formula & symmetry & case & functional & remark & result & expt. \\
\hline
Ag$_{3}$ClI$_{2}$ & #44 & - & r2SCAN & - & hole effective mass m$_{h}$* harmonically averaged over directions 0.599 mₑ & - \\
KVCl$_{6}$ & #216 & - & HSE06 & - & theoretical lowest direct band-gap energy E$_{dir}$ 2.005 eV & - \\
Mg$_{5}$Zr$_{3}$ & #139 & - & MACE-MPA-0 (machine-learned potential) & - & Hill shear modulus 33.66 GPa; aggregate Young's modulus Y (VRH) 86.20 GPa; stiffness matrix element C11 83.38 GPa; stiffness matrix element C12 61.58 GPa; stiffness matrix element C13 51.75 GPa; stiffness matrix element C33 91.72 GPa & - \\
Sr$_{4}$RhAg$_{3}$ & #166 & - & LDA & - & density of states N(E) averaged over approximately E$_{F}$ ± 0.2 eV 0.513 states/eV per atom & - \\
Sr$_{2}$LaTaO$_{6}$ & #148 & - & r2SCAN & - & stiffness matrix element C33 190.0 GPa; stiffness matrix element C44 37.29 GPa; ν$_{H}$ 0.339; polycrystalline longitudinal sound velocity 5.485 km/s; transverse acoustic velocity v$_{T}$ in polycrystalline form 2.708 km/s; Debye characteristic temperature from elastic data 364.8 K & - \\
LuGaSn$_{2}$ & #129 & - & PET-OMAD-S (machine-learned potential) & - & V/N 22.4 A^3/atom & - \\
α-TiCl$_{3}$ & #148 & - & rev-vdW-DF2 & - & net magnetic moment μ 0.25 μ_B/atom & - \\
Be$_{2}$SnSiPAs$_{3}$ & #1 & - & PBEsol & - & m$_{e}$* 0.29 mₑ & - \\
SrBi2PbO6 & R3 & - & SevenNet-0 (machine-learned potential) & - & Hill shear modulus 15.45 GPa; aggregate Young's modulus Y (VRH) 42.99 GPa; stiffness matrix element C11 102.1 GPa; stiffness matrix element C12 78.86 GPa; stiffness matrix element C13 42.92 GPa; stiffness matrix element C33 78.33 GPa & - \\
NOF & #19 & - & HSE06+D3(BJ) & doubtful: it relaxed to a cell whose proportions differ from the given one's by over 8% & theoretical energy gap 5.31 eV & - \\
MgNb$_{2}$O$_{5}$ & #63 & - & r2SCAN & - & unit-cell edge length a 3.730 Å; unit cell dimension b 10.86 Å; lattice constant c 9.797 Å; density ρ 4.857 g cm⁻³; mean nearest-neighbour distance 1.964 Å & - \\
C$_{10}$H$_{14}$MgN$_{4}$O$_{8}$ & #2 & (001) plane strained biaxially by +1.5% & r²SCAN+D3(BJ) & - & V/N 9.3 A^3/atom & unstrained C10H14MgN4O8 (P-1): volume 9.69 Å³/atom (293 K, diffraction) \\
Mo2SSeTe2 & P3m1, No. 156 & - & LDA & doubtful: it includes the strain energy of another functional's geometry & enthalpy of formation -0.54 eV/atom & - \\
TaW$_{2}$Ge & #40 & - & SevenNet-0 (machine-learned potential) & - & bulk modulus 263 GPa & - \\
Ni3Co2 & C2/c & - & MEAM (force field) & - & lowest zone-center optical phonon frequency (negative if imaginary) 157.7 cm-1 & - \\
C12H8AgN5O3 & C2, No. 5 & P = 1.5 GPa & r²SCAN+rVV10 & - & hole effective mass m$_{h}$* harmonically averaged over directions 3.835 mₑ & - \\